DFT results

Formula	Symmetry	System	Method	Result	experiment
NbNi9Ga2	P4/mmm	-2% biaxial strain in the (001) plane	DFT (PBEsol)	a-axis length 3.505 angstrom; unit cell dimension c 10.83 angstrom; crystallographic density D_x 9.496 g/cc; average nearest-neighbor distance ⟨d_NN⟩ 2.477 angstrom; shortest Nb nearest-neighbour distance 2.478 angstrom; longest Nb bond length in the first coordination shell 2.540 angstrom	-
MnCoPt2	Pmmm	-2.4% uniaxial strain along [100]	DFT (PBEsol)	a-axis length 2.636 angstrom; lattice parameter b 3.705 angstrom; unit cell dimension c 5.388 angstrom; crystallographic density D_x 15.91 g/cc; average nearest-neighbor distance ⟨d_NN⟩ 2.633 angstrom; shortest Co nearest-neighbour distance 2.632 angstrom	-
KEuPd5Cu5	Cmm2	+0.75% biaxial strain in the (001) plane	DFT (PBEsol)	a-axis length 5.457 angstrom; lattice parameter b 9.121 angstrom; unit cell dimension c 8.036 angstrom; crystallographic density D_x 8.642 g/cc; average nearest-neighbor distance ⟨d_NN⟩ 2.591 angstrom; shortest Eu nearest-neighbour distance 3.069 angstrom	-
CaScMn2O6	Pmn21	-	PBE+U	a-axis length 7.519 angstrom; lattice parameter b 5.477 angstrom; unit cell dimension c 5.220 angstrom	-
HfZrGe2O8	P422	-1.2% biaxial strain in the (001) plane	DFT (PBEsol)	a-axis length 5.037 angstrom; unit cell dimension c 4.727 angstrom; crystallographic density D_x 7.519 g/cc; average nearest-neighbor distance ⟨d_NN⟩ 1.854 angstrom; shortest Ge nearest-neighbour distance 1.790 angstrom; longest Ge bond length in the first coordination shell 1.790 angstrom	-
HfMoS4	-	sheet	DFT (PBEsol)	a-axis length 3.280 angstrom; lattice parameter b 5.808 angstrom; average nearest-neighbor distance ⟨d_NN⟩ 2.434 angstrom; thickness between the outermost atoms 3.158 angstrom; shortest Hf nearest-neighbour distance 2.493 angstrom; longest Hf bond length in the first coordination shell 2.563 angstrom	-
CdZn2O3	Imm2	+1% biaxial strain in the (001) plane	DFT (PBEsol)	a-axis length 3.345 angstrom; lattice parameter b 10.15 angstrom; unit cell dimension c 4.663 angstrom; crystallographic density D_x 6.111 g/cc; average nearest-neighbor distance ⟨d_NN⟩ 2.008 angstrom; shortest Zn nearest-neighbour distance 1.968 angstrom	-
Nb4WCN4	P3m1	-	DFT (PBEsol)	a-axis length 2.930 angstrom; unit cell dimension c 14.24 angstrom; crystallographic density D_x 9.782 g/cc; average nearest-neighbor distance ⟨d_NN⟩ 2.186 angstrom	-
RbNiBO3	P212121	-	PBE+U	a-axis length 6.988 angstrom; lattice parameter b 7.002 angstrom; unit cell dimension c 7.003 angstrom	-
Sc4Al3Ru	Im-3m	-	DFT (PBEsol)	a-axis length 6.603 angstrom; crystallographic density D_x 4.174 g/cc; average nearest-neighbor distance ⟨d_NN⟩ 2.859 angstrom	-
Mn2Fe2PdNi11	Amm2	+2% biaxial strain in the (100) plane	DFT (PBEsol)	a-axis length 3.442 angstrom; lattice parameter b 14.45 angstrom; unit cell dimension c 7.214 angstrom; crystallographic density D_x 9.015 g/cc; average nearest-neighbor distance ⟨d_NN⟩ 2.456 angstrom; shortest Fe nearest-neighbour distance 2.445 angstrom	-
berlinite (AlPO4)	-	at 10 GPa	DFT (PBEsol)	a-axis length 4.572 angstrom; unit cell dimension c 10.62 angstrom; crystallographic density D_x 3.162 g/cc; average nearest-neighbor distance ⟨d_NN⟩ 1.573 angstrom; shortest Al nearest-neighbour distance 1.737 angstrom; longest Al bond length in the first coordination shell 1.758 angstrom	AlPO4 (berlinite, P3121) at ambient pressure: a = 4.943, c = 10.974 Å, density 2.58 g/cm³
Mo2Se3Te	Imm2	-	PBE+D3(BJ)	a-axis length 3.333 angstrom; lattice parameter b 26.09 angstrom; unit cell dimension c 5.762 angstrom; crystallographic density D_x 7.378 g/cc; average nearest-neighbor distance ⟨d_NN⟩ 2.559 angstrom; shortest Se nearest-neighbour distance 2.522 angstrom	-
Nb5MoN6	P-6m2	-2% biaxial strain in the (0001) plane	DFT-LDA	a-axis length 2.876 angstrom; unit cell dimension c 16.58 angstrom; crystallographic density D_x 9.010 g/cc; average nearest-neighbor distance ⟨d_NN⟩ 2.151 angstrom; shortest N nearest-neighbour distance 2.127 angstrom; longest N bond length in the first coordination shell 2.181 angstrom	-
PtNiCu2Al4	Pmmm	-	DFT (PBEsol)	a-axis length 3.013 angstrom; lattice parameter b 5.840 angstrom; unit cell dimension c 5.904 angstrom; crystallographic density D_x 7.813 g/cc; average nearest-neighbor distance ⟨d_NN⟩ 2.545 angstrom; shortest Al nearest-neighbour distance 2.524 angstrom	-
alpha-CdSO4	Pmn21	-	DFT (PBE)	a-axis length 6.571 angstrom; lattice parameter b 4.870 angstrom; unit cell dimension c 4.898 angstrom; crystallographic density D_x 4.417 g/cc; average nearest-neighbor distance ⟨d_NN⟩ 1.624 angstrom	a = 6.558, b = 4.698, c = 4.719 Å (diffraction, on the paper's own axes), density 4.691 g/cm³ (orthorhombic)